Task: estimate the PET-OMat-S (machine-learned potential) result for Cu3PS2Se2 (C2) (applied [100]–[010] shear of +4.5%) (remark: without LO-TO splitting).
Answer: ω_max(Γ) 419 cm⁻¹

Measurements on ZnSiN2 (Pna21) find a = 5.246, b = 6.28, c = 5.022 Å (powder XRD, on the paper's own axes).
Q: What does DFT-PBEsol give for orthorhombic ZnSiN2 (Pna21) (under uniaxial strain of -2% in the [010] direction)?
A: The unit-cell edge length a is 5.276 Å, the b-axis lattice constant is 6.116 Å, the lattice parameter c is 5.048 Å, the mass per unit volume is 4.954 g/cm3, the mean nearest-neighbour (NN) spacing is 1.807 Å and the smallest first-neighbour distance of nitrogen is 1.736 Å.

Task: estimate the DFT (r2SCAN) result for GaBAsP (R3m) (under uniaxial strain of -0.75% in the [1-100] direction).
Answer: theoretical VBM–CBM gap 0.84 eV

Task: estimate the RPBE result for hexagonal Co3N (remark: doubtful: it includes the strain energy of another functional's geometry).
Answer: formation enthalpy 0.16 eV per atom

Task: estimate the GW (G₀W₀@PBE) result for ScCu2GaO4 (P-3m1) (at 3 GPa).
Answer: theoretical VBM–CBM gap 2.31 eV

As measured, unstrained AlP (F-43m) has a smallest direct gap of 3.62 eV (experimental value from Madelung's handbook).
Q: What does GW (G₀W₀@PBE) give for zinc-blende AlP (uniaxially strained by +3.6% along [110], zero transverse strain)?
A: The theoretical minimum direct energy gap is 3.470 eV.

Q: What does DFT-PBE give for Bi2RuFeO6 (R3) (under uniaxial strain of +0.8% in the [0001] direction)?
A: The magnetic moment is 0.49 μB/atom.

Q: What does DFT-PBEsol give for Cu2GaAlO4 (P-3m1) (under uniaxial strain of -0.5% in the [11-20] direction)?
A: The average electron effective mass is 0.54 mₑ.

Task: estimate the DFT-PBEsol result for Cu3Ni (I4/mmm).
Answer: volume per atom 11.1 A^3/atom

Task: estimate the vdW-DF-cx result for LiAlSbNbO6 (Pm).
Answer: volume per atom 11.9 A^3/atom

Q: What does PET-OMat-S (machine-learned potential) give for ordered ZnSe0.5Te0.5 (R3m) (+1.5% (0001) biaxial strain, out-of-plane dimension fixed)?
A: The strain-induced change in total energy is 4.174 meV/atom and the direction-averaged in-plane stress σip (positive for tension) is 1.602 GPa.

Task: estimate the DFT (r2SCAN) result for Hf3SiGe2O12 (P2) (remark: doubtful: it includes the strain energy of another functional's geometry).
Answer: formation enthalpy -2.86 eV per atom

Task: estimate the DFT-PBE result for ordered Sn0.5Si0.5O2 (Cc) (under uniaxial strain of -1% in the [100] direction).
Answer: volume per atom 21.5 A^3/atom

Experiment gives MgO (Fm-3m) at ambient pressure a band gap of 7.77 eV (reflectance).
Q: What does HSE06@PBE give for wurtzite MgO (at 4.5 GPa)?
A: The theoretical VBM–CBM gap is 5.19 eV.

Task: estimate the DFT-PBE result for W3TiS2Se6 (Pm).
Answer: theoretical VBM–CBM gap 0.00 eV

Task: estimate the rigid-ion Morse (force field) result for ordered Mg0.375Zn0.625O (Pm) (-1% equibiaxial strain in (001)).
Answer: volume per atom 12.3 A^3/atom

Q: What does DFT-PBE give for CrF2 (P42/mnm) (remark: not the ground state)?
A: The theoretical VBM–CBM gap is 0.00 eV.

Task: estimate the rev-vdW-DF2 result for MnSnCl6 (R3) (+3% biaxial strain in the (0001) plane).
Answer: strain component in the direction normal to (0001) -1.228 %

Q: What does DFT-PBE give for ZrGeO4 (Cmmm)?
A: The formation enthalpy is -2.39 eV per atom.

Q: What does DFT (r2SCAN) give for Co3PdCu2 (P3m1)?
A: The magnetic moment is 0.97 μB/atom.

Task: estimate the PET-MAD-S 1.6+D3(BJ) (machine-learned potential) result for Li2SrHfGe2 (P-62m) (under uniaxial strain of -1.2% in the [11-20] direction).
Answer: strain-induced change in total energy 0.762 meV/atom and axial stress under uniaxial loading (tensile positive) -1.070 GPa

Task: estimate the PET-OMAD-S (machine-learned potential) result for ordered Sn0.25Ge0.5625Si0.1875 (P3m1) (remark: without LO-TO splitting).
Answer: ω_max(Γ) 367 cm⁻¹

Q: What does GFN1-xTB (tight binding) give for ordered MoS0.5Se1.5 (P-3m1) (remark: doubtful: it relaxed to a cell whose proportions differ from the given one's by over 8%)?
A: The shear modulus (VRH average) is 21.23 GPa, the isotropic Young's modulus in the Voigt–Reuss–Hill (VRH) scheme is 55.08 GPa, the elastic stiffness c11 is 130.3 GPa, the elastic stiffness c12 is 32.19 GPa and the elastic stiffness c13 is 8.54 GPa.

Q: What does SevenNet-l3i5 (machine-learned potential) give for InScSe3 (R-3c)?
A: The volume per atom is 26.6 A^3/atom.